r2SCAN predicts that La2CoOs3B4 (C2) has a volume of 14.8 Å³ per atom.

r2SCAN+rVV10 gives cubic cesium manganese iodide (#221) a volume of 38.3 Å³ per atom. Measurements on CsMnI3 (P63/mmc) find a volume of 40.42 Å³/atom (diffraction).

r2SCAN predicts that orthorhombic B2H7K (#61) has a volume of 10.8 Å³ per atom.

r2SCAN gives triclinic AlFe2Sc4Si3 (#2) a net moment of 0.00 μB per atom.

r2SCAN gives L10 TiGa (P4/mmm) a lowest plasma frequency of any direction of 4.44 eV, a highest plasma frequency of any direction of 5.31 eV, a root-mean-square Fermi velocity of 4.97 10⁵ m/s, a resistivity times mean free path of 9.9 10⁻¹⁶ Ω m², a resistivity times mean free path, along the best axis of 8.9 10⁻¹⁶ Ω m² and a resistivity times mean free path, along the worst axis of 12.7 10⁻¹⁶ Ω m².

r2SCAN predicts that monoclinic CrLa2NiO6 (#14) has a net moment of 0.40 μB per atom.

HSE06 gives monoclinic OsSeSi (#14) a theoretical band gap of 1.34 eV.

HSE06 predicts that orthorhombic Br2CdSeSn (#63) has a theoretical band gap of 2.81 eV.

HSEsol predicts that monoclinic Se4SiSr2 (#14) has a theoretical least direct gap of 3.23 eV, a density of 4.53 g/cm³ and an energy above competing phases of -26 meV/atom.

PBE gives hexagonal RhSb3Zr5 (#193) an energy of formation of -0.74 eV per atom.

r2SCAN+rVV10 predicts that orthorhombic Cs3O4Pd2 (#63) has a volume of 21.0 Å³ per atom.

HSE06 predicts that Cs3BiF6 (Fm-3m) has a theoretical band gap of 5.79 eV.

r2SCAN predicts that monoclinic FeLiS2 (#8) has a theoretical band gap of 0.85 eV.

r2SCAN gives monoclinic O10Ru3Sr2 (#12) an energy of formation of -1.65 eV per atom.

HSE06 gives tetragonal BePRb (#129) a theoretical band gap of 1.81 eV.

r2SCAN predicts that Cu2Sb-type MnSbZn (#129) has a net moment of 0.00 μB per atom.

r2SCAN predicts that LiNiAs (P63/mmc) has a volume of 12.9 Å³ per atom.

r2SCAN+U+rVV10 gives trigonal ClCoI (#156) a volume of 26.0 Å³ per atom.

HSE06 predicts that Cs2NaAlF6 (Fm-3m) has a volume of 16.2 Å³ per atom. As measured, Cs2NaAlF6 (R-3m) has a volume of 16.46 Å³/atom (diffraction).

r2SCAN predicts that YbYSc2O6 (Pmc21) has an energy of formation of -3.73 eV per atom.

r2SCAN gives orthorhombic AgIn3Te5 (#21) a volume of 35.5 Å³ per atom.

r2SCAN+U gives tetragonal Ac3Fe4LaO12 (#125) a net moment of 0.00 μB per atom.

r2SCAN predicts that monoclinic F8PbSn (#12) has an energy of formation of -2.31 eV per atom.

r2SCAN+rVV10 gives monoclinic BiK2Se4Y (#10) an energy of formation of -1.49 eV per atom.

r2SCAN gives tetragonal Co4Fe13Li3 (#140) a volume of 12.9 Å³ per atom.

PBE0 gives monoclinic LuO8Ta2Y (#5) a volume of 12.1 Å³ per atom.

r2SCAN predicts that tetragonal mercurous fluoride (#139) has a density of 9.87 g/cm³ and a cohesive energy of 2.03 eV/atom. Measurements on it find a density of 8.73 g/cm³ (given as specific gravity).

r2SCAN gives orthorhombic Cs4Ir2Na2O9 (#69) a net moment of 0.06 μB per atom.

r2SCAN gives cubic Co8H (#225) a net moment of 1.61 μB per atom.

PBE gives orthorhombic B2Mo2Pt (#71) a shear modulus of 102 GPa and a Young's modulus of 274 GPa.

PBE gives NaBi3O4I2 (Cmcm) a net moment of 0.00 μB per atom.

PBEsol+DMFT at 600 K, paramagnetic gives o-lithium manganese(III) oxide (double counting: following, kelvin: 600) a gap of the paramagnet by DMFT of 1.8 eV, a paramagnet's largest lasting local moment along one axis by DMFT of 3.9 μB and a largest instantaneous local moment along one axis by DMFT of 3.96 μB.